Simulation summary

## GeSnS3Se [#6]
SCAN results
hole mass (harmonic mean over directions): 0.579 m_e

## ScAuAg [#123]
HISS results
density of states within about 0.4 eV of the Fermi level: 0.274 states/eV per atom

## La4Pd3O8 [#139]
TM results
density of states within about 0.4 eV of the Fermi level: 0.157 states/eV per atom

## BaRa3F8 [#221]
DFT (PBEsol) results
mean electron effective mass: 0.43 electron masses

## YNi4Cu [#216]
HISS results
lowest optical phonon at the zone centre (negative if imaginary): 116.5 cm⁻¹

## LaZn2P2 [#139], constrained to the LaCu2P2 lattice
DFT (r2SCAN) results
remark: without LO-TO splitting
highest zone-center phonon frequency: 306 cm⁻¹

## ZrVSe2Te2 [P2/m], on the lattice of ZrHfSe2Te2
M06-SX results
calculated band gap: 0.00 eV

## BaZrN2 [#122]
SevenNet-0+D3(BJ) (machine-learned potential) results
remark: without LO-TO splitting
highest zone-center phonon frequency: 776 cm⁻¹

## wurtzite BeS, +1% equibiaxial strain in (0001)
PET-MAD-S 1.6 (machine-learned potential) results
mean lattice thermal conductivity at 300 K: 108.4 W/(m K)
lattice thermal conductivity across the c axis at 300 K: 110.3 W/(m K)
lattice thermal conductivity along the c axis at 300 K: 104.5 W/(m K)
mean lattice thermal conductivity at 300 K with a single isotope of each element: 115.2 W/(m K)

## MnCoGa [#107]
OFR2 results
density of states within about 0.2 eV of the Fermi level: 0.668 states/eV per atom
mean Fermi velocity: 3.355 10⁵ m/s
spin polarisation near the Fermi level: -41.96 %
largest spin moment on one atom: 3.353 μB

## wolframite-type MgMoO4 [P2/c]
DFT (r2SCAN) results
volume: 10.9 Å³ per atom
measured: MgMoO4 (C2/m): volume 13.23 Å³/atom (293 K, diffraction)

## Gd3GaO6 [#146]
MACE-MPA-0 (machine-learned potential) results
shear modulus (Hill average): 47.05 GPa
Young's modulus (Hill average): 125.6 GPa
highest zone-centre vibration of the computed cell: 568.6 cm⁻¹
energy of mixing from Ga2O3 and Gd2O3 in the R-3c structure: 60.69 meV/atom
Poisson's ratio (Hill average): 0.335
longitudinal speed of sound in a polycrystal: 4.992 km/s

## NiCuAl2 [#225]
DFT (LDA) results
density of states within about 0.2 eV of the Fermi level: 0.221 states/eV per atom
mean Fermi velocity: 10.45 10⁵ m/s

## Ba3Ti2S7 [I4/mmm], at 2 GPa
HISS results
volume: 23.2 Å³ per atom

## Ba3Sr3SSe3Te2 [#8]
DFT (r2SCAN) results
mean distance from Ba to its 6 nearest neighbours: 3.314 Å
mean distance from Sr to its 6 nearest neighbours: 3.260 Å

## Cs2O [P42/mnm]
DFT (LDA) results
formation energy: -1.19 eV per atom
measured: Cs2O (anti-CdCl2 type, R-3m): formation enthalpy -346 kJ/mol, or -1.2 eV/atom

## TaSi2 [Fddd], +4.5% shear strain between [100] and [001]
optB88-vdW results
density of states within about 0.2 eV of the Fermi level: 0.281 states/eV per atom

## Zr3S4Te2 [P-3m1], +1% biaxial strain in the (0001) plane
rVV10 results
calculated band gap: 0.00 eV

## Mg2CdZn2Se5 [#44]
DFT (r2SCAN) results
hole mass (harmonic mean over directions): 0.456 m_e

## Ta3MoSnP3 [Amm2]
DFT (PBEsol) results
bulk modulus: 185 GPa

## W2Ir3Zn [#123]
PET-OMat-S (machine-learned potential) results
shear modulus (Hill average): 138.8 GPa
Young's modulus (Hill average): 354.2 GPa
elastic constant C11: 517.9 GPa
elastic constant C12: 116.3 GPa
elastic constant C13: 185.5 GPa
elastic constant C33: 368.6 GPa

## ZnHfO3 [#161]
MACE-MPA-0+D3(BJ) (machine-learned potential) results
shear modulus (Hill average): 78.66 GPa
Young's modulus (Hill average): 195.5 GPa
elastic constant C11: 235.2 GPa
elastic constant C12: 71.89 GPa
elastic constant C13: 75.07 GPa
elastic constant C33: 224.9 GPa

## Ag2CdI4 [P-42m]
hybrid DFT (HSE06) results
calculated band gap: 2.82 eV

## FrNiH [Cmcm], on the lattice of FrPdH
DFT (PBEsol) results
remark: without LO-TO splitting
highest zone-center phonon frequency: 1661 cm⁻¹

## Ta2WC2Si [#107]
DFT (PBEsol) results
elastic constant C33: 388.3 GPa
elastic constant C44: 92.74 GPa
Drude plasma energy (mean over directions): 4.149 eV
Drude plasma energy (in the basal plane): 5.017 eV
Drude plasma energy (along c): 1.136 eV
resistivity times mean free path, ρλ (mean over directions): 13.37 10⁻¹⁶ Ω m²

## AgHg2GaS4 [#121], +2% equibiaxial strain in (001)
DFT (r2SCAN) results
volume: 23.9 Å³ per atom

## CuIn4 [Pm-3m]
SCAN results
remark: doubtful: it includes the strain energy of another functional's geometry
formation energy: 0.12 eV per atom

## Ni5Al3 [#65]
DFT (PBEsol) results
density of states within about 0.2 eV of the Fermi level: 0.416 states/eV per atom

## V5Mo [P-3m1]
hybrid DFT (HSE06) results
volume: 13.4 Å³ per atom

## PbCdSn2Se4 [C2/m]
DFT (PBEsol) results
calculated band gap: 0.19 eV

## Cs2SnCl2I2 [I4/mmm]
DFT (LDA) results
remark: without LO-TO splitting
highest zone-center phonon frequency: 123 cm⁻¹

## Ta5V [#65], +0.75% equibiaxial strain in (010)
DFT (r2SCAN) results
lowest optical phonon at the zone centre (negative if imaginary): 78.68 cm⁻¹